crystal, space group, system, method, remark, result, expt.
cobalt manganese nitride (CoMnN₂), R3m, -, SevenNet-l3i5 (machine-learned potential), -, energy of formation -0.2 eV/atom, -
strontium cadmium iron oxide (Sr₃CdFe₂O₆), C2/m, -, vdW-DF-cx, -, net moment 0.5 μB/atom, -
(112̄0) h-BN-type magnesium monoxide surface, -, 7.0 Å slab, HSE06@PBE, -, calculated smallest direct gap 4.532 eV, "bulk MgO (rock-salt, Fm-3m): band gap 7.8 eV (approximate)"
(111) palladium surface, Fm3̄m, 8.9 Å slab, GGA-PBEsol, -, surface energy 1.7 J/m2, "Pd (fcc, Fm-3m): mean surface energy 2.1 J/m²"
titanium molybdenum nitride (TiMoN), I4̄m2, "(100)-oriented surface, 4.2 Å slab", GGA-PBE, -, mean distance to the nearest neighbour 2.035 Å; distance between the film's outermost nuclei 2.905 Å; shortest distance between two atoms 2.007 Å, -
layered alpha-lithium aluminium oxide, -, +1% biaxial strain in the (0001) plane ({111} of the parent cubic lattice), GGA-PBEsol, -, lattice constant a 2.831 Å; lattice constant c 14.15 Å, "unstrained LiAlO2 (R-3m): a = 2.799, c = 14.18 Å"
Pt₄S₃Se₄Te, Pm, -, PBE+D3(BJ), -, lattice constant a 6.467 Å; lattice constant b 3.736 Å; lattice constant c 9.607 Å; density 9.444 g/cm³; mean distance to the nearest neighbour 2.468 Å; β of the conventional cell 90.60 °, -
B2CSe, R3m, -, r2SCAN+rVV10, -, hole mass (harmonic mean over directions) 0.345 m_e, -
manganese metagermanate ilmenite, -, -, r²SCAN, -, lattice constant a 5.018 Å; lattice constant c 14.37 Å, "a = 5.015 Å (ilmenite, high-pressure phase)"
osmium ruthenium boride (OsRuB₄), Pmm2, "(110)-oriented surface, 12.2 Å slab", GGA-PBEsol, -, work function 5.5 eV, -
indium aluminum nitride (InAlN₂), P3m1, "neutral V_Al center (site 1 of 2), 32-atom supercell", GGA-PBEsol, "doubtful: the moment doesn't fit the electron count, so bands are partly filled on this k-mesh", net spin moment of the cell 2.139 μB; largest spin moment on one atom 0.392 μB, -
α-hafnium nitride bromide, -, "nanosheet, thickness of 2 layers", GGA-PBE, -, electron affinity 4.0 eV, -